First-principles data

With PBEsol, we obtain for LiI in Fm$\bar{3}$m (at 1 GPa) a calculated smallest direct gap of 4.540 eV. In the lab, LiI (rock salt, Fm-3m) at ambient pressure shows a band gap of 6.1 eV (mostly low-temperature values).
With PBEsol, we obtain for hcp Zn in P6$_3$/mmc a density of states within about 0.2 eV of the Fermi level of 0.175 states/eV per atom, a Drude plasma energy (mean over directions) of 9.214 eV, a Drude plasma energy (in the basal plane) of 8.434 eV, a Drude plasma energy (along c) of 10.60 eV, a resistivity times mean free path, ρλ (mean over directions) of 9.185 10⁻¹⁶ Ω m² and a resistivity times mean free path, ρλ (in the basal plane) of 10.53 10⁻¹⁶ Ω m². Experimentally, it has a plasma energy of 10 eV and a plasma energy of 10.01 eV.
With r²SCAN, we obtain for B2 PdCu in Pm-3m (-2% uniaxial strain along [110]) a volume of 13.2 Å³ per atom. As measured, unstrained PdCu (Pm-3m) has a volume of 13.34 Å³/atom (diffraction).
Calculations on SnAgPd$_2$ in P$\bar{6}$m2 with PET-OMat-S (machine-learned potential) yield an elastic constant C11 of 99.08 GPa, an elastic constant C12 of 103.8 GPa, an elastic constant C13 of 80.61 GPa, an elastic constant C33 of 141.6 GPa and an elastic constant C44 of 47.01 GPa.
With PBE, we obtain for CuRhCoMo in I$\bar{4}$m2 a calculated band gap of 0.00 eV.
Calculations on AlBP$_2$ in R3m (-1% uniaxial strain along [11-20]) with PBEsol yield a volume of 15.8 Å³ per atom.
Calculations on ZnMg$_2$O$_3$ in I4/mmm (+0.75% biaxial strain in the (001) plane) with PBEsol yield a volume of 9.6 Å³ per atom.
With r²SCAN+rVV10, we obtain for AlCu$_2$Ru in Fm$\bar{3}$m a density of states within about 0.2 eV of the Fermi level of 0.603 states/eV per atom and a mean Fermi velocity of 3.751 10⁵ m/s.
Calculations on Ga2InN3 in I-4m2 with PET-OMAD-S (machine-learned potential) yield a volume of 12.7 Å³ per atom.
Calculations on graphite (C) in P63/mmc (-1.2% biaxial strain in the (0001) plane) with PBE+D2 yield an energy relative to the unstrained cell of 9.923 meV/atom and a mean in-plane stress, positive in tension of -16.25 GPa.
Calculations on Al$_4$SbAs$_3$ in I$\bar{4}$2m with PET-OMAD-S (machine-learned potential) (remark: without LO-TO splitting) yield a highest zone-center phonon of 362 cm⁻¹.
Calculations on Ta$_2$HfCN$_2$ in P3m1 with PBE yield a density of states within about 0.2 eV of the Fermi level of 0.380 states/eV per atom.